First-principles data

compound & space group & case & experiment & method & remark & result \\
\hline
GeSi3 & P3m1 & - & - & DFT-PBEsol & - & Voigt–Reuss–Hill shear modulus 58.78 GPa; Young's modulus (Voigt–Reuss–Hill average) 144.1 GPa; C$_{11}$ 176.4 GPa; C$_{12}$ 50.14 GPa; C$_{13}$ 33.48 GPa \\
monoclinic SiGe & Pm & - & - & DFT-r2SCAN & - & Voigt–Reuss–Hill shear modulus 62.64 GPa; Young's modulus (Voigt–Reuss–Hill average) 151.2 GPa; Voigt-Reuss-Hill Poisson ratio ν$_{VRH}$ 0.207; calculated Vickers hardness (empirical relation) 9.458 GPa; polycrystalline longitudinal sound velocity 6.588 km/s \\
orthorhombic Sr$_{2}$ZrSnO$_{6}$ (strontium zirconium tin oxide) & Amm2 & - & - & MACE-MPA-0 (machine-learned potential) & - & Voigt–Reuss–Hill shear modulus 52.53 GPa; Young's modulus (Voigt–Reuss–Hill average) 139.4 GPa; Voigt-Reuss-Hill Poisson ratio ν$_{VRH}$ 0.327; polycrystalline longitudinal sound velocity 6.056 km/s; polycrystalline shear wave velocity 3.071 km/s; Debye temperature Θ$_{D}$ from the average sound velocity 421.8 K \\
Sn6O & P-31m & - & - & GFN1-xTB (tight binding) & doubtful: it relaxed to a cell whose proportions differ from the given one's by over 8% & Voigt–Reuss–Hill shear modulus 26.60 GPa; Young's modulus (Voigt–Reuss–Hill average) 76.16 GPa; C$_{11}$ 260.2 GPa; C$_{12}$ 147.7 GPa; C$_{13}$ 149.4 GPa; C$_{33}$ 255.2 GPa \\
cubic indium nitride & - & - & - & DFT-r2SCAN & - & Voigt–Reuss–Hill shear modulus 55.26 GPa; Young's modulus (Voigt–Reuss–Hill average) 146.4 GPa; C$_{11}$ 177.5 GPa; C$_{12}$ 119.7 GPa; C$_{44}$ 85.12 GPa; Voigt-Reuss-Hill Poisson ratio ν$_{VRH}$ 0.324 \\
Al2PAs & R3m & - & - & PET-MAD-S 1.6 (machine-learned potential) & - & Voigt–Reuss–Hill shear modulus 43.39 GPa; Young's modulus (Voigt–Reuss–Hill average) 108.7 GPa; C$_{11}$ 139.5 GPa; C$_{12}$ 44.29 GPa; C$_{13}$ 35.16 GPa; C$_{33}$ 149.5 GPa \\
rhombohedral CsLuF$_{4}$ (cesium lutetium fluoride) & R$\bar{3}$m & at the lattice parameters of RbLuF$_{4}$ & - & PET-MAD-S 1.6 (machine-learned potential) & - & Voigt–Reuss–Hill shear modulus 25.29 GPa; Young's modulus (Voigt–Reuss–Hill average) 68.94 GPa; C$_{11}$ 105.2 GPa; C$_{12}$ 71.98 GPa; C$_{13}$ 65.76 GPa; C$_{33}$ 142.2 GPa \\
tetragonal CSi$_{5}$ & I$\bar{4}$m2 & - & - & GFN1-xTB (tight binding) & - & Voigt–Reuss–Hill shear modulus 57.91 GPa; Young's modulus (Voigt–Reuss–Hill average) 148.5 GPa; C$_{11}$ 203.8 GPa; C$_{12}$ 58.62 GPa; C$_{13}$ 83.62 GPa; C$_{33}$ 164.8 GPa \\
trigonal InBNAs & P3m1 & - & - & DFT-r2SCAN & - & Voigt–Reuss–Hill shear modulus 69.67 GPa; Young's modulus (Voigt–Reuss–Hill average) 175.9 GPa; C$_{11}$ 232.8 GPa; C$_{12}$ 66.39 GPa; C$_{13}$ 47.45 GPa; C$_{33}$ 329.1 GPa \\
trigonal Zn$_{4}$S$_{2}$SeTe & P3m1 & - & - & PET-OMat-S (machine-learned potential) & - & Voigt–Reuss–Hill shear modulus 26.20 GPa; Young's modulus (Voigt–Reuss–Hill average) 67.96 GPa; C$_{11}$ 92.91 GPa; C$_{12}$ 41.02 GPa; C$_{13}$ 30.72 GPa; C$_{33}$ 111.8 GPa \\
Cd2AsBr & P3m1 & - & - & DFT (LDA) & doubtful: the cell is unstable against strain in DFT & Voigt–Reuss–Hill shear modulus 5.62 GPa; Young's modulus (Voigt–Reuss–Hill average) 16.03 GPa; C$_{11}$ 58.86 GPa; C$_{12}$ 52.73 GPa; C$_{13}$ 19.38 GPa; C$_{33}$ 43.56 GPa \\
tetragonal La-Mn-Al compound LaMnAl$_{2}$ & P4/mmm & - & - & MACE-MPA-0 (machine-learned potential) & - & Voigt–Reuss–Hill shear modulus 28.02 GPa; Young's modulus (Voigt–Reuss–Hill average) 73.60 GPa; C$_{11}$ 68.63 GPa; C$_{12}$ 60.01 GPa; C$_{13}$ 57.83 GPa; C$_{33}$ 120.5 GPa \\
potassium lutetium tetrafluoride & R$\bar{3}$m & - & - & DFT-PBEsol & - & Voigt–Reuss–Hill shear modulus 32.29 GPa; Young's modulus (Voigt–Reuss–Hill average) 82.25 GPa; C$_{11}$ 116.5 GPa; C$_{12}$ 53.69 GPa; C$_{13}$ 32.80 GPa; C$_{33}$ 86.09 GPa \\
trigonal In$_{3}$P$_{2}$Sb & P3m1 & - & - & revPBE+D3(BJ) & doubtful & Voigt–Reuss–Hill shear modulus 21.99 GPa; Young's modulus (Voigt–Reuss–Hill average) 58.34 GPa; C$_{11}$ 88.00 GPa; C$_{12}$ 45.81 GPa; C$_{13}$ 33.01 GPa; C$_{33}$ 103.9 GPa \\
monoclinic Li$_{4}$GeSiTe$_{6}$ & Cm & - & - & PET-OMat-S (machine-learned potential) & - & Voigt–Reuss–Hill shear modulus 10.65 GPa; Young's modulus (Voigt–Reuss–Hill average) 27.50 GPa; Voigt-Reuss-Hill Poisson ratio ν$_{VRH}$ 0.291; polycrystalline longitudinal sound velocity 3.003 km/s; polycrystalline shear wave velocity 1.629 km/s; Debye temperature Θ$_{D}$ from the average sound velocity 172.6 K \\
trigonal GaBP$_{2}$ & P3m1 & - & - & PET-OMat-S (machine-learned potential) & - & Voigt–Reuss–Hill shear modulus 74.24 GPa; Young's modulus (Voigt–Reuss–Hill average) 179.2 GPa; C$_{11}$ 183.4 GPa; C$_{12}$ 53.11 GPa; C$_{13}$ 40.68 GPa; C$_{33}$ 297.6 GPa \\
hexagonal ZrMoN$_{2}$ (zirconium molybdenum nitride) & P$\bar{6}$m2 & - & - & PET-OMAD-S (machine-learned potential) & - & Voigt–Reuss–Hill shear modulus 73.17 GPa; Young's modulus (Voigt–Reuss–Hill average) 198.7 GPa; C$_{11}$ 332.0 GPa; C$_{12}$ 233.6 GPa; C$_{13}$ 108.6 GPa; C$_{33}$ 539.8 GPa \\
tetragonal Cs$_{2}$PbSnI$_{6}$ (cesium lead tin iodide) & P4/m & - & - & SevenNet-l3i5 (machine-learned potential) & - & Voigt–Reuss–Hill shear modulus 5.33 GPa; Young's modulus (Voigt–Reuss–Hill average) 13.98 GPa; C$_{11}$ 14.76 GPa; C$_{12}$ 9.33 GPa; C$_{13}$ 8.88 GPa; C$_{33}$ 33.12 GPa \\
fcc copper & - & - & shear modulus 46.4 GPa (fcc), Young's modulus 125 GPa (fcc), C11 170 GPa (single crystal, 300 K, ultrasonic pulse-echo), C12 125 GPa (fcc), C44 75.3 GPa (cubic, single crystal, 298 K, adiabatic) & GFN1-xTB (tight binding) & - & Voigt–Reuss–Hill shear modulus 18.67 GPa; Young's modulus (Voigt–Reuss–Hill average) 51.55 GPa; C$_{11}$ 87.10 GPa; C$_{12}$ 64.51 GPa; C$_{44}$ 26.13 GPa \\
trigonal Yb-Cr-Mn-Bi compound YbCrMnBi$_{2}$ & P3m1 & - & - & PET-OMat-S (machine-learned potential) & doubtful: it relaxed to a cell whose proportions differ from the given one's by over 8% & Voigt–Reuss–Hill shear modulus 10.23 GPa; Young's modulus (Voigt–Reuss–Hill average) 28.66 GPa; C$_{11}$ 61.77 GPa; C$_{12}$ 41.87 GPa; C$_{13}$ 40.30 GPa; C$_{33}$ 63.52 GPa \\
CuPt-ordered InGaSb$_{2}$ & - & - & - & MACE-MPA-0 (machine-learned potential) & - & Voigt–Reuss–Hill shear modulus 20.96 GPa; Young's modulus (Voigt–Reuss–Hill average) 54.37 GPa; C$_{11}$ 78.11 GPa; C$_{12}$ 30.05 GPa; C$_{13}$ 24.81 GPa; C$_{33}$ 86.10 GPa \\
monoclinic In$_{2}$GaSb$_{3}$ (indium gallium antimonide) & Cm & - & - & MACE-MPA-0 (machine-learned potential) & - & Voigt–Reuss–Hill shear modulus 20.76 GPa; Young's modulus (Voigt–Reuss–Hill average) 53.61 GPa; Voigt-Reuss-Hill Poisson ratio ν$_{VRH}$ 0.291; calculated Vickers hardness (empirical relation) 3.134 GPa; polycrystalline longitudinal sound velocity 3.601 km/s; polycrystalline shear wave velocity 1.954 km/s \\
HfZr3O8 & R-3m & - & - & MACE-MPA-0 (machine-learned potential) & - & Voigt–Reuss–Hill shear modulus 86.88 GPa; Young's modulus (Voigt–Reuss–Hill average) 232.0 GPa; C$_{11}$ 347.7 GPa; C$_{12}$ 148.5 GPa; C$_{13}$ 206.6 GPa; C$_{33}$ 292.8 GPa \\
β-titanium & - & - & shear modulus 15.3 GPa (β (bcc), 1273 K, average computed from measured single-crystal constants); Ti (P63/mmc): Young's modulus 115.7 GPa (isotropic); Ti (α hcp, P63/mmc): Poisson's ratio 0.32 & PET-OMat-S (machine-learned potential) & doubtful: the cell is unstable against strain in DFT & Voigt–Reuss–Hill shear modulus 13.35 GPa; Young's modulus (Voigt–Reuss–Hill average) 38.23 GPa; C$_{11}$ 97.62 GPa; C$_{12}$ 92.07 GPa; C$_{44}$ 32.41 GPa; Voigt-Reuss-Hill Poisson ratio ν$_{VRH}$ 0.432 \\
monoclinic Co-Cu-Ag compound CoCu$_{2}$Ag & P2/m & - & - & EAM (force field) & - & Voigt–Reuss–Hill shear modulus 31.23 GPa; Young's modulus (Voigt–Reuss–Hill average) 86.53 GPa; Voigt-Reuss-Hill Poisson ratio ν$_{VRH}$ 0.386; polycrystalline longitudinal sound velocity 4.278 km/s; polycrystalline shear wave velocity 1.846 km/s; Debye temperature Θ$_{D}$ from the average sound velocity 262.0 K \\
tetragonal Ta-W-Al compound TaWAl$_{6}$ & P4/mmm & - & - & EAM (force field) & - & Voigt–Reuss–Hill shear modulus 19.85 GPa; Young's modulus (Voigt–Reuss–Hill average) 56.28 GPa; C$_{11}$ 121.6 GPa; C$_{12}$ 104.6 GPa; C$_{13}$ 114.0 GPa; C$_{33}$ 124.7 GPa \\
diamond-cubic germanium & - & - & shear modulus 56.4 GPa (treated as isotropic solid), Young's modulus 131.6 GPa (isotropic aggregate from single-crystal elastic constants), C11 128.5 GPa (cubic, 298 K), C12 48.3 GPa (diamond, 300 K), C44 67.3 GPa (diamond structure, elastic wave velocity), Poisson's ratio 0.278 (diamond cubic, 125 to 375 K) & GFN1-xTB (tight binding) & - & Voigt–Reuss–Hill shear modulus 33.61 GPa; Young's modulus (Voigt–Reuss–Hill average) 86.81 GPa; C$_{11}$ 104.7 GPa; C$_{12}$ 51.68 GPa; C$_{44}$ 39.41 GPa; Voigt-Reuss-Hill Poisson ratio ν$_{VRH}$ 0.291 \\
rhombohedral Cr$_{6}$PAs$_{5}$ & R32 & - & - & SevenNet-l3i5 (machine-learned potential) & - & Voigt–Reuss–Hill shear modulus 49.99 GPa; Young's modulus (Voigt–Reuss–Hill average) 127.3 GPa; C$_{11}$ 142.2 GPa; C$_{12}$ 74.18 GPa; C$_{13}$ 64.43 GPa; C$_{33}$ 152.0 GPa \\
monoclinic Hf$_{3}$ZrN$_{4}$ (hafnium zirconium nitride) & C2/c & - & - & PET-OMAD-S (machine-learned potential) & - & Voigt–Reuss–Hill shear modulus 149.0 GPa; Young's modulus (Voigt–Reuss–Hill average) 375.2 GPa; highest phonon frequency at q = 0 for the cell used in the calculation 562.7 cm^-1; relative energy vs. the C2/m ordering with 42% heteroatomic pairs 0.251 meV atom⁻¹; Voigt-Reuss-Hill Poisson ratio ν$_{VRH}$ 0.259; polycrystalline longitudinal sound velocity 6.089 km/s \\
hexagonal cadmium telluride & P6$_{3}$mc & - & CdTe (F-43m): shear modulus 14 GPa (polycrystal, 298 K), Young's modulus 38 GPa (polycrystal, 298 K) & MACE-MPA-0 (machine-learned potential) & - & Voigt–Reuss–Hill shear modulus 11.72 GPa; Young's modulus (Voigt–Reuss–Hill average) 31.44 GPa; C$_{11}$ 49.78 GPa; C$_{12}$ 28.60 GPa; C$_{13}$ 20.29 GPa; C$_{33}$ 60.01 GPa \\
monoclinic SnSi$_{7}$C$_{8}$ & Pm & - & - & PET-OMAD-S+D3(BJ) (machine-learned potential) & - & Voigt–Reuss–Hill shear modulus 153.8 GPa; Young's modulus (Voigt–Reuss–Hill average) 370.2 GPa; Voigt-Reuss-Hill Poisson ratio ν$_{VRH}$ 0.204; calculated Vickers hardness (empirical relation) 23.22 GPa; polycrystalline longitudinal sound velocity 10.22 km/s; polycrystalline shear wave velocity 6.234 km/s \\
trigonal Zr-Ta compound ZrTa & P$\bar{3}$m1 & - & - & EAM (force field) & doubtful: it relaxed to a cell whose proportions differ from the given one's by over 8% & Voigt–Reuss–Hill shear modulus 18.82 GPa; Young's modulus (Voigt–Reuss–Hill average) 53.43 GPa; C$_{11}$ 131.9 GPa; C$_{12}$ 116.8 GPa; C$_{13}$ 77.54 GPa; C$_{33}$ 191.0 GPa \\